Calculated properties

Q: What does r2SCAN0 give for AlTa2C MAX phase?
A: The C33 is 372 GPa, the C44 is 163 GPa and the C66 is 104 GPa.

Q: What does vdW-DF3-opt2 give for palladium hydride (space group Fm-3m, no. 225)?
A: The C33 is 215 GPa, the C44 is 60.1 GPa and the C66 is 60.1 GPa.

Task: estimate the vdW-DF2 result for Cu12Sb4S13 tetrahedrite.
Answer: C33 64.4 GPa, C44 17.4 GPa and C66 17.4 GPa

Q: What does AM05 give for rock-salt cesium hydride?
A: The C33 is 20.4 GPa, the C44 is 5.8 GPa and the C66 is 5.8 GPa.

Q: What does BEEF-vdW give for cubic BAs (space group F-43m)?
A: The C33 is 264 GPa, the C44 is 143 GPa and the C66 is 143 GPa.
When it is measured, the C44 is 149 GPa (zinc blende, single crystal, 300 K, picosecond ultrasonics with literature bulk modulus).

Q: What does vdW-DF3-opt2 give for antifluorite magnesium stannide?
A: The C33 is 74.3 GPa, the C44 is 32.6 GPa and the C66 is 32.6 GPa.
In experiments on Mg2Sn (Fm-3m), the C44 is 36.6 GPa.

Task: estimate the HSE06+D3 result for kieserite-type FeSO4·H2O (remark: D3 may have made this false).
Answer: C33 72.2 GPa, C44 26.7 GPa and C66 29.7 GPa

Q: What does r2SCAN meta-GGA give for CuSiO3·H2O dioptase?
A: The C33 is 176 GPa, the C44 is 43.7 GPa and the C66 is 42.5 GPa.

Q: What does B3LYP give for A15 Mo3Si (space group Pm-3n)?
A: The C33 is 466 GPa, the C44 is 108 GPa and the C66 is 108 GPa.
In experiments on Mo3Si (Pm-3n), the C44 is 130 GPa (single crystal, nanoindentation).

Task: estimate the GGA-PBE result for PbAlO(BO3) (space group Pnma).
Answer: C33 126 GPa, C44 75.7 GPa and C66 51.9 GPa

Q: What does r2SCAN+D3 give for diopside (calcium magnesium metasilicate)?
A: The C33 is 286 GPa, the C44 is 85.1 GPa and the C66 is 81.8 GPa.

Q: What does LAK give for face-centered cubic strontium?
A: The C33 is 14.9 GPa, the C44 is 8.2 GPa and the C66 is 8.2 GPa.
Experiment gives Sr (Fm-3m) a C44 of 9.9 GPa (from measured phonon spectra).

Q: What does r2SCAN+rVV10 give for cubic zinc telluride?
A: The C33 is 73.7 GPa, the C44 is 34.0 GPa and the C66 is 34.0 GPa.
In experiments on it, the C44 is 30.8 GPa (cubic).

Task: estimate the HSEsol result for cubic Laves phase yttrium dialuminide.
Answer: C33 194 GPa, C44 64.2 GPa and C66 64.2 GPa

Task: estimate the HSE06 hybrid DFT result for γ-copper(I) bromide.
Answer: C33 50.2 GPa, C44 17.2 GPa and C66 17.2 GPa
Experiment gives it a C44 of 14.7 GPa.

Q: What does PBE+D3 give for karelianite (vanadium sesquioxide)?
A: The C33 is 358 GPa, the C44 is 138 GPa and the C66 is 85.4 GPa.
Experimentally, it has a C33 of 332 GPa (trigonal, single crystal, 293 K, ultrasonic) and a C44 of 80 GPa (high-temperature metallic phase, 273 K).